DFT results

| Formula | Symmetry | Case | Method | Remark | Result | experiment |
|---|---|---|---|---|---|---|
| CsRbAgBiBr$_6$ | P4mm | - | DFT-PBEsol | doubtful | density of states within about 0.4 eV of the Fermi energy 0.103 states/eV per atom | - |
| VWSi4 | Cmmm | (010) surface, 11.7 Å film | DFT-PBE | - | density of states within about 0.2 eV of the Fermi energy 0.583 states/eV per atom | - |
| MgZnTe$_2$ (magnesium zinc telluride) | P$\bar{4}$m2 | - | DFT-PBE | - | calculated largest spacing between adjacent energy levels near the Fermi level 1.577 eV; calculated occupied-unoccupied gap 1.577 eV | - |
| Mo$_2$SSe$_3$ | P3m1 | neutral Li interstitial (Li$_\text{i}$), cell size N$_{atoms}$ = 24 | PBE+D3(BJ) | - | maximum host-atom displacement 0.075 angstrom | - |
| Cs2HfCl6 | Fm-3m | (111) surface, 11.9 Å film | SevenNet-l3i5 (machine-learned potential) | - | E$_{surf}$ 0.04 J/m² | - |
| Ti$_5$Al$_2$C$_3$ (titanium aluminum carbide) | R$\bar{3}$m | neutral O interstitial (O$_\text{i}$), cell size N$_{atoms}$ = 40 | DFT (LDA) | - | density of states within about 0.4 eV of the Fermi energy 0.340 states/eV per atom | - |
| InGaPAs | R3m | neutral vacancy on the Ga sublattice (VGa), cell size N$_{atoms}$ = 28 | DFT-PBE | doubtful | total spin magnetic moment of the cell 0.150 μB; maximum local spin moment 0.015 μB | - |
| MnS (manganese sulfide) | Fm$\bar{3}$m | (110) facet, film thickness 8.5 Å | DFT (LDA) | - | WF 4.58 eV | - |
| MgCdSnGeO$_6$ | R3 | - | RPBE | - | atomic volume 12.2 Å^3/atom | - |
| MoS$_2$ (molybdenum sulfide) | - | free-standing 2D crystal | DFT-PBEsol | - | calculated E$_g$ 1.64 eV | - |
| Cs$_3$TlSn$_2$Cl$_{12}$ (cesium thallium tin chloride) | P$\bar{4}$m2 | - | r²SCAN+rVV10 | - | heat of formation -1.74 eV/atom | - |
| Zr2Ga | I4/mcm | - | DFT-PBE | doubtful: it includes the strain energy of another functional's geometry | heat of formation -0.45 eV/atom | formation enthalpy = -160 kJ/mol (give or take 0.022, by direct synthesis calorimetry) |